Computed values

formula, symmetry, system, experiment, method, result
Ti4PdAu, #65, -, -, DFT-r2SCAN, lattice constant a 4.171 Å; unit-cell parameter b 11.36 Å; unit cell dimension c 4.172 Å; crystallographic density Dx 8.310 g/cm3; ⟨dNN⟩ 2.811 Å
Sc2MoAl3, #166, -, -, DFT-PBEsol, "elastic modulus C33 229.1 GPa; elastic modulus C44 77.80 GPa; direction-averaged Drude plasma frequency 3.609 eV; ħω_p,ab 3.595 eV; ħω_p,c 3.636 eV; direction-averaged resistivity scaling figure of merit (ρ0λ) 13.12 10⁻¹⁶ Ω m²"
Bi3AsO4F4, #1, -, -, r2SCAN+D3(BJ)-ATM, enthalpy of formation -1.83 eV/atom
MnGa4, #229, +1% biaxial strain in the (001) plane, -, DFT-r2SCAN, average volume per atom 17.5 Å3/atom
Pt4SeS3, #121, -, -, DFT-PBEsol, electron effective mass m* 0.96 mₑ
orthorhombic tin monosulfide, #62, at 3 GPa, SnS (Pnma) at ambient pressure: volume 24.19 Å³/atom (diffraction), PET-OMAD-S (machine-learned potential), average volume per atom 21.8 Å3/atom
MgZnCd5O7, Cm, -, -, DFT-r2SCAN, electron effective mass m* 0.12 mₑ
AuSbO4, I-4, -, -, DFT-PBEsol, electron effective mass m* 0.49 mₑ
Ti4C2GeAl, P-6m2, -, -, SevenNet-l3i5 (machine-learned potential), enthalpy of formation -0.83 eV/atom
Mg3La3Sc3CdIn2, #44, -, -, SG4, DOS within ~0.4 eV of EF 0.881 states/eV per atom; formation energy referenced to the F-43m phases of MgLaScIn and MgLaScCd -1.593 meV per atom
cubic perovskite barium titanate, -, -, "a = 3.996 Å (cubic perovskite), density 6.02 g/cm³ (cubic)", DFT-HSE06, lattice constant a 3.977 Å; crystallographic density Dx 6.156 g/cm3; ⟨dNN⟩ 2.153 Å; mean interatomic distance between titanium and its 6 nearest neighbouring atoms 1.988 Å
Zr4TiHfN6, #156, -, -, DFT-r2SCAN, DOS within ~0.4 eV of EF 0.323 states/eV per atom
FePdRhGe, F-43m, -, -, DFT-HSE06, enthalpy of formation -0.46 eV/atom
WRe2O8, #164, -, -, r2SCAN+rVV10, DOS within ~0.4 eV of EF 0.339 states/eV per atom
Ni2PtMn, #123, on the lattice of Ni2PtPd, -, SOGGA, theoretical electronic band gap 0.00 eV
FePtNi2, #123, -, -, SevenNet-0 (machine-learned potential), polycrystalline shear modulus in the Voigt-Reuss-Hill approximation 42.99 GPa; Young's modulus (Voigt–Reuss–Hill average) 115.7 GPa; elastic modulus C11 143.9 GPa; elastic modulus C12 110.5 GPa; elastic modulus C13 109.3 GPa; elastic modulus C33 183.3 GPa